DFT results

tetragonal strontium nickel tungstate; r²SCAN; calculated band gap E_g 2.24 eV [experiment: band gap = 3.17 eV (powder, diffuse reflectance)]
L12 Pt3Ga; GGA-PBEsol; mean density of states in a window of roughly ±0.2 eV centred on E_F 0.648 states/eV per atom; avg. Fermi velocity v_F 3.559 10⁵ m/s
Cl1 H1 Mg1 (space group P6_3/mmc, #194); B3LYP; calculated band gap E_g 4.72 eV
Cd1 Mg3 P3 Rb1 (space group Pmm2, #25); PET-OMat-S (machine-learned potential) (remark: without LO-TO splitting); ω_max(Γ) 345 cm⁻¹
Ag6Pd (space group R-3); HSE; c33 160.1 GPa; c44 29.35 GPa; Poisson's ratio from the Hill-averaged bulk and shear moduli 0.344; polycrystalline P-wave velocity 3.703 km/s; polycrystalline shear wave velocity 1.807 km/s; Debye temperature from elastic constants 233.9 K
β-plumbic oxide (space group P4_2/mnm, #136), (001) plane strained biaxially by +2%; HSE; strong-absorption edge at α = 10 × 10⁴ cm⁻¹ 2.100 eV; reflectance at 589 nm 18.41 %; refractive index n (λ = 589 nm) 2.392; extinction coefficient at 589 nm 0.470; refractive index n (λ = 193 nm) 1.793; extinction coefficient at 193 nm 0.986 [experiment: unstrained PbO2 (plattnerite, rutile type, P42/mnm): refractive index = 2.3 (at 589 nm, mean)]
MoNb2C (space group Cmcm), on the lattice of MoCr2C; LDA; mean density of states in a window of roughly ±0.2 eV centred on E_F 0.441 states/eV per atom
Ge5 Se1 Sn1 Te5 (space group Cm, #8); PET-OMat-S (machine-learned potential); ΔE_f -0.15 eV atom⁻¹
C18H10Cl2O2Se2 (space group P2_1/c, #14); mTASK; harmonic mean of the directional hole effective masses 2.730 m_0
As2 Ni8 P1 (space group C2/m, #12); HISS; mean density of states in a window of roughly ±0.4 eV centred on E_F 0.289 states/eV per atom
SiF4 (space group C2/c), +2% biaxial strain in the (001) plane; rVV10; calculated E_g^dir 7.479 eV
Sr2CuPd3P4 (space group P-4m2), +3% biaxial strain in the (001) plane; r²SCAN (remark: doubtful); mean density of states in a window of roughly ±0.2 eV centred on E_F 0.403 states/eV per atom; energy difference ΔE with respect to the unstrained lattice 13.23 meV atom⁻¹